| crystal | symmetry | system | theory | remark | result | experiment |
|---|---|---|---|---|---|---|
| MoSeTe | No. 164 | -1.2% biaxial strain parallel to (0001) | PET-OMAD-S+D3(BJ) (machine-learned potential) | - | volume 20.4 Å³/atom | - |
| ordered Mg₀.₅Zn₀.₅O | No. 31 | -2.4% strain applied along the [001] axis | DFT (PBE) | - | volume 12.2 Å³/atom | - |
| Ca₂Co₂O₅ | No. 55 | - | DFT (r2SCAN) | - | volume 11.1 Å³/atom | Ca2Co2O5 (Pbcm): volume 11.94 Å³/atom (100 K, diffraction) |
| InGaN2 | Pmc21 | +1.5% uniaxial strain along [010] | DFT (PBEsol) | - | lattice constant a 3.322 Å; lattice constant b 5.932 Å; lattice constant c 5.431 Å; density 6.597 g/cm³; mean distance to the nearest neighbour 2.003 Å; shortest distance from N to its first shell of neighbours 1.946 Å | - |
| ZrAl₅C₆ | No. 12 | - | DFT (PBE) | - | density of states within about 0.4 eV of the Fermi level 0.528 states/eV per atom | - |
| Ag₂PbSnTe₄ | No. 82 | - | PET-OMAD-S (machine-learned potential) | - | lowest optical phonon at the zone centre (negative if imaginary) 16.35 cm⁻¹ | - |
| α-aluminium | - | - | DFT (r2SCAN) | - | density of states within about 0.2 eV of the Fermi level 0.356 states/eV per atom; mean Fermi velocity 15.29 10⁵ m/s; shear modulus (Hill average) 44.50 GPa; Young's modulus (Hill average) 115.2 GPa; elastic constant C11 144.9 GPa; elastic constant C12 67.06 GPa | shear modulus 26.1 GPa, Young's modulus 70 GPa (bulk), C11 107 GPa (face-centred cubic, literature experiment), C12 60.9 GPa (fcc, single crystal) |
| cubic ZrO2 | Fm-3m | - | revPBE | - | calculated band gap 3.48 eV | band gap 5.8 eV (cubic fluorite, indirect) |
| scandium orthoniobate (ScNbO₄) | No. 14 | - | MACE-MPA-0 (machine-learned potential) | - | volume 11.3 Å³/atom | - |
| Ti₃NbN₄ | No. 139 | +0.5% biaxial strain parallel to (110) | CHGNet 0.3.0 (machine-learned potential) | - | energy relative to the unstrained cell 0.353 meV/atom; mean in-plane stress, positive in tension 1.128 GPa | - |
| AgCrZrTe₄ | No. 10 | - | DFT (r2SCAN) | - | calculated band gap 0.00 eV | - |
| hexagonal zinc telluride | No. 186 | - | DFT (PBEsol) | - | calculated smallest direct gap 1.300 eV | ZnTe (P63mc): band gap 2.3 eV (nanostructure, micro-photoluminescence of single nanowires at room temperature) |
| aluminium nitride (AlN) | No. 216 | -0.75% strain applied along the [111] axis | PBE+D4 | - | volume 10.4 Å³/atom | unstrained AlN (P63mc): volume 10.43 Å³/atom (diffraction) |
| Heusler CuNi₂Sn | - | - | DFT (PBEsol) | - | density of states within about 0.2 eV of the Fermi level 0.534 states/eV per atom; mean Fermi velocity 6.303 10⁵ m/s | - |
| MnVCS | No. 156 | +2.4% biaxial strain parallel to (0001) | DFT (PBEsol) | - | volume 10.9 Å³/atom | - |
| Cu₂ZnSnO₄ | No. 164 | under an applied pressure of 8 GPa | DFT-LDA | doubtful | net moment 0.06 μB/atom | - |
| GaIn₂B₃Sb₆ | No. 156 | - | HSEsol | - | calculated band gap 0.00 eV | - |
| barium tin tetrafluoride (BaSnF₄) | No. 4 | - | DFT (PBE) | - | mean electron mass 0.97 m_e | - |
| ordered CdSe₀.₅Te₀.₅ | No. 156 | +3% biaxial strain parallel to (0001) | DFT (r2SCAN) | - | calculated smallest direct gap 0.693 eV | - |
| In₄Te₂SeS | No. 156 | P3m1 ordering, 12% unlike pairs | MACE-MPA-0+D3(BJ) (machine-learned potential) | - | energy relative to the P3m1 order with 25% unlike pairs 1.683 meV/atom | - |
| Ti₂NbGe₆ | No. 21 | -2% biaxial strain parallel to (010) | DFT (PBE) | doubtful | energy relative to the unstrained cell 13.22 meV/atom | - |
| CuZn4O5 | R3m | - | BLYP | doubtful: it includes the strain energy of another functional's geometry | energy of formation -1.41 eV/atom | - |
| Ru3Ga4 | C2/m | +1% biaxial strain in the (100) plane, other dimensions held | DFT (PBEsol) | - | mean distance to the nearest neighbour 2.525 Å; shortest distance from Ga to its first shell of neighbours 2.533 Å; longest distance from Ga to its first shell of neighbours 2.907 Å | - |
| IrPd₃ | No. 187 | - | LAK | - | calculated band gap 0.00 eV | - |